Computed values

compound & space group & case & experimental value & method & remark & V/N [A^3/atom] \\
\hline
silver iron oxide & R-3m & - & volume 12.39 Å³/atom (diffraction) & PET-OMat-S (machine-learned potential) & - & 12 \\
CsCu2Br3 & Cmcm & at 1 GPa & CsCu2Br3 (Cmcm) at ambient pressure: volume 29.52 Å³/atom (diffraction) & PBEsol & - & 26 \\
AlB3N4 & Imm2 & at p = 1.5 GPa & - & rev-vdW-DF2 & - & 10 \\
Fe2Pt & I4/mmm & - & - & PBEsol & - & 13 \\
zirconium orthogermanate & Cmmm & at p = 3 GPa & ZrGeO4 (I41/a) at ambient pressure: volume 10.41 Å³/atom (diffraction) & PET-OMat-S (machine-learned potential) & - & 11 \\
Sn3GeO4 & Cm & - & - & rev-vdW-DF2 & - & 17 \\
ordered Si2.5Ge0.5P4 & Cc & - & - & PET-MAD-S 1.6 (machine-learned potential) & - & 21 \\
alpha-quartz silicon(IV) oxide & - & (0001) biaxial strain, ε = -1% & unstrained SiO2 (P3221): volume 12.58 Å³/atom (298 K, diffraction) & non-SCC DFTB (tight binding) & - & 12 \\
ordered Sc0.5Ga0.5N & P3m1 & - & - & PBEsol & - & 13 \\
ordered SrHf0.5Ti0.5O3 & Amm2 & - & - & MACE-MPA-0 (machine-learned potential) & - & 13 \\
aluminium & Fm-3m & - & volume 16.41 Å³/atom (diffraction) & PBEsol & doubtful & 16 \\
Bi4Te2Se & R-3m & - & - & PBE+D3(BJ) & - & 32 \\
CdFe2B2O7 & R-3c & - & - & PBE+U & - & 14 \\
SnSi2O6 & C2 & under uniaxial strain of +1.5% in the [100] direction & - & PET-MAD-S 1.6 (machine-learned potential) & - & 14 \\
Ca2ScVO6 & I4/m & (001) biaxial strain, ε = +2% & - & LDA & - & 11 \\
GaAl3N4 & P-4m2 & at 5 GPa & - & PBEsol+D3 & - & 10 \\
HfNbWC3 & P3m1 & - & - & MACE-MPA-0 (machine-learned potential) & - & 11 \\
CdHgSeTe & P3m1 & - & - & Stillinger-Weber (force field) & - & 31 \\
VCo2NiSi2 & Pmn21 & - & - & SevenNet-l3i5 (machine-learned potential) & - & 12 \\
A15 vanadium-gallium & Pm-3n & - & - & PET-OMAD-S (machine-learned potential) & - & 13 \\
Ni2AuSn & Cmcm & - & - & PET-MAD-S 1.6 (machine-learned potential) & - & 14 \\
PtPdF8 & C2 & under uniaxial strain of +1% in the [100] direction & - & PET-MAD-S 1.6 (machine-learned potential) & - & 13 \\
SnSi2Ge3 & Imm2 & - & - & PBEsol & - & 24 \\
RuAl2 & Fddd & under uniaxial strain of +2% in the [100] direction & - & PET-MAD-S 1.6 (machine-learned potential) & - & 14 \\